Simulation summary

[PBEsol] Sn₂Si₃ [Imm2], +1% biaxial strain in the (100) plane: density of states within about 0.2 eV of the Fermi level = 0.069 states/eV per atom, energy relative to the unstrained cell = 2.223 meV/atom, mean in-plane stress, positive in tension = 1.351 GPa
[PBE] CuCrO2 [R-3m], at 6 GPa: net moment = 0.28 μB/atom
[PBEsol] AgBiPCl, isolated sheet (remark: doubtful): work function = 3.92 eV
[HSE06@PBE] LiSbHf2O6 [I-42m], at 8 GPa: computed smallest direct gap = 2.705 eV
[PBE] Sn₂ZnS₂Se [P3m1]: volume = 31.7 Å³/atom
[LDA] Se [P3121]: shear modulus (Hill average) = 25.56 GPa, Young's modulus (Hill average) = 63.08 GPa, elastic constant C11 = 53.12 GPa, elastic constant C12 = 15.39 GPa, elastic constant C13 = 36.94 GPa; vs experiment: shear modulus = 6.6 GPa (trigonal gray, polycrystal), Young's modulus = 23.4 GPa (trigonal, isotropic value calculated from elastic data), C11 = 18.7 GPa (hexagonal, single crystal, 300 K), C12 = 7.3 GPa (trigonal, single crystal, 298 K), C13 = 26.2 GPa (hexagonal, single crystal, 300 K)
[SevenNet-l3i5 (machine-learned potential)] tantalum(III) nitride [P6₃/mmc], -1.5% biaxial strain in the (11-20) plane: volume = 10.6 Å³/atom; vs experiment: unstrained TaN (P63/mmc): volume = 9.89 Å³/atom (diffraction)
[PBEsol] Co₃Ni [P2/m], +1% uniaxial strain along [001]: longest distance from Ni to its first shell of neighbours = 2.471 Å, mean transverse strain = -0.217 %
[PBEsol0] Cd2HgSeTe2 [P3m1], +1.5% biaxial strain in the (0001) plane: computed band gap = 1.00 eV
[PET-OMat-S (machine-learned potential)] Ni4TiAl3 [Im-3m]: bulk modulus = 156 GPa
[PBEsol] CdAs [Pbca]: volume = 23.4 Å³/atom
[PBE] LaScCu₂O₄ [C2/m] (remark: doubtful): hole mass (harmonic mean over directions) = 3.784 m_e
[revPBE] GeSi₇C₈ [P3m1]: mean electron mass = 0.35 m_e
[r2SCAN] lanthanum scandium oxide [R3̄c]: volume = 13.4 Å³/atom; vs experiment: LaScO3 (Pnma): volume = 13.31 Å³/atom (diffraction)
[r2SCAN] LiZn2O3 [C2/c], -2.4% uniaxial strain along [010]: volume = 9.1 Å³/atom
[PBE] YSc₄Al₂N₇ [I4mm], -0.8% biaxial strain in the (100) plane: energy relative to the unstrained cell = 1.991 meV/atom, mean in-plane stress, positive in tension = -3.383 GPa
[PBEsol] CuGaCl4 [Cmmm], at 8 GPa: lattice constant a = 7.644 Å, lattice constant b = 8.040 Å, lattice constant c = 3.476 Å, density = 4.277 g/cm³, mean distance to the nearest neighbour = 2.315 Å, shortest distance from Cu to its first shell of neighbours = 2.331 Å
[PBE+D3(BJ)] AlBNSb [R3m]: bulk modulus = 113 GPa
[GFN1-xTB (tight binding)] TaNbW2S8 [P-6m2]: lowest optical phonon at the zone centre (negative if imaginary) = 10.36 cm⁻¹
[EAM (force field)] TaWCo₆ [P6̄m2], -3.6% biaxial strain in the (11-20) plane, other dimensions held: energy relative to the unstrained cell = 48.25 meV/atom, mean in-plane stress, positive in tension = -20.14 GPa
[PBEsol] Pb3NbZr2O9 [Cmmm], at 12 GPa: volume = 13.1 Å³/atom
[r²SCAN+rVV10] NbReS₂Se₂ [P6̄m2], +3% biaxial strain in the (0001) plane: density of states within about 0.2 eV of the Fermi level = 0.670 states/eV per atom
[PBE] FePtPd [Imm2], on the lattice of FePtNi: net moment = 1.16 μB/atom
[PBE0@PBE] Ge₃Si₃N₈ [P6̄], +3% biaxial strain in the (0001) plane: computed smallest direct gap = 4.693 eV